Calculated properties

Formula; Space group; System; Method; Remark; Result; measured
AlB2-type VB₂; -; -; DFT-PBE; -; volume per atom 8 Å3/atom; volume = 7.82 Å³/atom (diffraction)
zinc-blende BN; -; +2% equibiaxial strain in (001), other strain components zero; DFT-PBE; without LO-TO splitting; top zone-centre optical mode 986 cm^-1; unstrained BN (zinc blende, F-43m): highest zone-centre phonon = 1055 cm⁻¹ (UV Raman)
YNbO₄; P2/c; ε_biax = +2.4% in the (001) plane; PBE0@PBE; -; calculated smallest valence-to-conduction band gap at the same k-point 6.490 eV; unstrained YNbO4 (C2/c): band gap = 4.4 eV (transmittance)
Na₂O; Pnma; -; DFT-PBE; doubtful; hole conductivity effective mass (directional harmonic mean) 1.047 m_0; -
MgIn₂SiO₆; I4/m; -; DFT (LDA); -; "unit cell dimension a 5.221 angstrom; cell parameter along the c axis 7.143 angstrom; volumetric mass density 6.449 g/cm3; mean NN distance 1.859 angstrom"; -
rock-salt PbSe; Fm-3m; at 4 GPa; vdW-DF2; -; calculated energy gap 0.7 eV; PbSe (cubic, Fm-3m) at ambient pressure: band gap = 0.28 eV
Bi₂RuFeO₆; C2/m; at 4.5 gigapascals; DFT-r2SCAN; -; "maximum first-shell Fe–neighbour separation r_max 1.984 angstrom; volumetric strain -3.116 %"; -
RhAl; Pm-3m; on the lattice of NiAl; DFT-PBE; without LO-TO splitting; top zone-centre optical mode 347 cm^-1; -